| Formula | Symmetry | System | expt. | Method | Remark | Result |
|---|---|---|---|---|---|---|
| monoclinic NaV₂S₄ | P2/m | - | - | DFT-PBEsol | - | electronic density of states near the Fermi level (within about 0.2 eV) 0.564 states/eV per atom; maximum local spin moment 0.001 μ_B |
| tetragonal MgVO₂S | P4/mmm | - | - | DFT-PBE | - | ρ 3.351 g/cc; average nearest-neighbor distance ⟨dNN⟩ 2.136 angstrom; unit-cell parameter a 3.693 angstrom; unit cell dimension c 5.061 angstrom; average Mg-site bond length (4 nearest neighbors) 2.611 angstrom |
| GeSi3O8 | C2/m | -1.5% biaxial strain in the (100) plane | - | PET-MAD-S 1.6 (machine-learned potential) | - | strain energy 6.420 meV per atom; average of the two in-plane principal stresses (tension taken as positive) -8.398 GPa |
| Hf2ZrS6 | Immm | - | - | DFT-PBEsol | - | electronic density of states near the Fermi level (within about 0.2 eV) 0.210 states/eV per atom |
| β-titanium | - | - | volume 17.68 Å³/atom (298 K, diffraction) | rSCAN | - | cell volume per atom 17.1 A^3/atom |
| tetragonal Fe₂Co₃Ni₂ | I4mm | - | - | PET-OMat-S (machine-learned potential) | - | shear modulus (VRH average) 64.03 GPa; Hill Young's modulus EH 170.6 GPa; elastic constant C11 311.9 GPa; elastic constant C12 59.38 GPa; elastic constant C13 133.2 GPa; elastic constant C33 253.1 GPa |
| rhombohedral Hg₂Zn₅S₆Te | R3m | - | - | DFT (LDA) | without LO-TO splitting | highest optical phonon frequency at Γ 356 1/cm |
| hexagonal ordered Hg₀.₅Zn₀.₅Te | P6₃mc | - | - | hybrid DFT (HSE06) | - | theoretical lowest direct band-gap energy E_dir 0.597 eV |
| BeY3PS4 | P-43m | -4.5% biaxial strain in the (001) plane, other dimensions held | - | PBE0@PBE | - | theoretical band gap 3.03 eV |
| rhombohedral ordered ZnSe₀.₅Te₀.₅ | R3m | +3% strain along [0001], no Poisson relaxation | - | DFT (LDA) | - | strain energy 7.518 meV per atom; σ (uniaxial, tension positive) 3.218 GPa |
| cubic selenium | Pm3̄m | - | Se (P21/c): volume 29.25 Å³/atom (150 K, diffraction) | DFT (LDA) | - | cell volume per atom 21.2 A^3/atom |
| orthorhombic PdNiSi₂ | Pmc2₁ | ε_[100] = -1.6%, uniaxial | - | DFT-PBEsol | - | longest Si–neighbour distance in the first coordination sphere 2.688 angstrom; mean transverse strain ε_trans 0.646 % |
| tetragonal Sr₂Fe₂OS₂F₂ | I4/mmm | FM spin arrangement | - | LAK | - | total magnetic moment per atom 0.89 Bohr magnetons per atom |
| CaCdF4 | P4/mmm | +0.8% biaxial strain in the (100) plane | - | DFT-PBE | - | hole effective mass (harmonic mean over directions) 2.035 mₑ; strain energy 0.564 meV per atom; average of the two in-plane principal stresses (tension taken as positive) 0.972 GPa |
| monoclinic In₄Ga₂P₃As₃ | Cm | - | - | PET-OMAD-S (machine-learned potential) | - | cell volume per atom 24.9 A^3/atom |
| 4H-cadmium(II) iodide | P6₃mc | - | CdI2 (phase not stated): static permittivity 12.9 (in the basal plane, infrared reflectivity) | PBE+D3(BJ) | - | ε(0) 10.9 |
| monoclinic ordered Sn₀.₅Ge₀.₃Si₀.₂ | Cm | biaxially strained by +1% in the (001) plane | - | GFN1-xTB (tight binding) | - | strain energy 1.611 meV per atom; average of the two in-plane principal stresses (tension taken as positive) 0.919 GPa |
| orthorhombic MnNiGe | - | +3.6% strain along [010], no Poisson relaxation | - | DFT-PBE | - | total magnetic moment per atom 1.01 Bohr magnetons per atom |
| monoclinic ordered GeS₀.₂₅Se₁.₇₅ | C2 | biaxially strained by +0.5% in the (010) plane | - | DFT (r2SCAN) | - | cell volume per atom 27.9 A^3/atom |
| TiCoAgAl | P4mm | -2.4% biaxial strain in the (001) plane | - | MACE-MPA-0 (machine-learned potential) | without LO-TO splitting | highest optical phonon frequency at Γ 292 1/cm |
| orthorhombic SbB₂N₃ | Amm2 | in the AlB₂N₃ lattice | - | DFT (LDA) | - | theoretical band gap 0.00 eV |
| LaLuN2 | P4/mmm | - | - | PET-OMat-S (machine-learned potential) | - | cell volume per atom 16.2 A^3/atom |
| NiAs-type molybdenum mononitride | P6₃/mmc | - | MoN (P63mc): volume 10.01 Å³/atom (diffraction) | DFT-PBE | - | cell volume per atom 10.1 A^3/atom |
| Sc2Fe21B6 | Fm-3m | - | - | DFT-PBE | - | cell volume per atom 10.6 A^3/atom |